evGW0 from r2SCAN gives ZnCd2Mg2Li5Te5Br5 (#25) a smallest direct gap from eigenvalue self-consistent GW0 of 3.20 eV. evGW0 from r2SCAN gives anti-CdCl2-type Cs2O (R-3m) a smallest direct gap from eigenvalue self-consistent GW0 of 3.42 eV. When it is measured, the smallest direct gap is 2.2 eV (powder, 4.2 K, optical absorption). evGW0 from r2SCAN predicts that ilmenite cadmium metastannate has a smallest direct gap from eigenvalue self-consistent GW0 of 3.38 eV. Measurements on CdSnO3 (R-3) find a band gap of 3.07 eV (ilmenite). evGW0 from r2SCAN predicts that potassium tantalate (#221) has a smallest direct gap from eigenvalue self-consistent GW0 of 4.83 eV. As measured, it has a smallest direct gap of 4.35 eV (single crystal, spectroscopic ellipsometry). evGW0 from r2SCAN gives Ti3Y2O7S2 (#36) a smallest direct gap from eigenvalue self-consistent GW0 of 3.14 eV. evGW0 from r2SCAN predicts that AuRbO2 (#63) has a smallest direct gap from eigenvalue self-consistent GW0 of 4.98 eV. evGW0 from r2SCAN predicts that Mg5Rb6Br2Cl14 (#107) has a smallest direct gap from eigenvalue self-consistent GW0 of 7.98 eV. evGW0 from r2SCAN predicts that LiSb3O8 (Immm) has a smallest direct gap from eigenvalue self-consistent GW0 of 3.25 eV.